| crystal | symmetry | case | method | remark | result | experimental value |
|---|---|---|---|---|---|---|
| TaMoCN | P3m1 | +2.4% shear strain between [0001] and [1-100] | revTPSS | - | density of states within about 0.2 eV of the Fermi level 0.261 states/eV per atom; mean Fermi velocity 3.569 10⁵ m/s | - |
| GeSi2C3 | P63mc | -1.6% biaxial strain in the (11-20) plane | GFN1-xTB (tight binding) | - | hole mass (harmonic mean over directions) 1.255 m_e; energy relative to the unstrained cell 7.978 meV/atom; mean in-plane stress, positive in tension -6.991 GPa | - |
| rock-salt HfN | - | biaxially strained by +3% in the (001) plane, cell otherwise fixed | SCAN | - | density of states within about 0.2 eV of the Fermi level 0.307 states/eV per atom; mean Fermi velocity 10.69 10⁵ m/s; energy relative to the unstrained cell 45.20 meV/atom; mean in-plane stress, positive in tension 18.89 GPa | - |
| Pb8S7Se | P2/m | -1.5% biaxial strain in the (001) plane | r2SCAN meta-GGA | - | lattice constant a 7.240 Å; lattice constant b 4.180 Å; lattice constant c 14.28 Å; density 7.647 g/cm³; mean distance to the nearest neighbour 2.974 Å; shortest distance from S to its first shell of neighbours 2.963 Å | - |
| ordered YIn0.5Ga0.5O3 | #187 | - | HSE06@PBE | - | calculated band gap 3.89 eV | - |
| CuGe2 | #139 | - | AM05 | doubtful: it includes the strain energy of another functional's geometry | energy relative to the Fmmm structure 150.5 meV/atom | - |
| B8 MgTe | - | P = 3 GPa | GW (G0W0 from PBE) | - | calculated smallest direct gap 3.035 eV | MgTe (F-43m) at ambient pressure: band gap = 3.6 eV |
| Li2NbSbSe6 | R-3 | - | PET-OMAD-S (machine-learned potential) | - | formation energy -0.51 eV/atom | - |
| thortveitite-type Mn2P2O7 | #12 | (100)-plane biaxial strain: -0.5% | DFT-LDA | - | lattice constant a 6.574 Å; lattice constant b 8.401 Å; lattice constant c 4.491 Å; density 3.890 g/cm³; mean distance to the nearest neighbour 1.635 Å; shortest distance from Mn to its first shell of neighbours 2.079 Å | Mn2P2O7 (C2/m): a = 6.62, b = 8.578, c = 4.538 Å (powder, 296 K, X-ray diffraction, on the paper's own axes); unstrained Mn2P2O7 (C2/m): density = 3.707 g/cm³ (298 K) |
| TaMoSe2Te2 | #187 | +2.4% [1-100] uniaxial strain | rev-vdW-DF2 | - | volume 23.8 Å³/atom | - |
| Cu2In3 | C2/m | at 2.5 GPa | r2SCAN meta-GGA | - | lattice constant a 5.580 Å; lattice constant b 3.184 Å; lattice constant c 10.70 Å; density 8.356 g/cm³; mean distance to the nearest neighbour 2.705 Å; shortest distance from In to its first shell of neighbours 2.702 Å | - |
| ordered Hg0.5Mg0.25Zn0.25S | #156 | 40% unlike-species pairs, P3m1 ordering | DFT (PBEsol) | - | lattice constant a 4.018 Å; lattice constant c 13.22 Å; density 5.562 g/cm³; mean distance to the nearest neighbour 2.428 Å | - |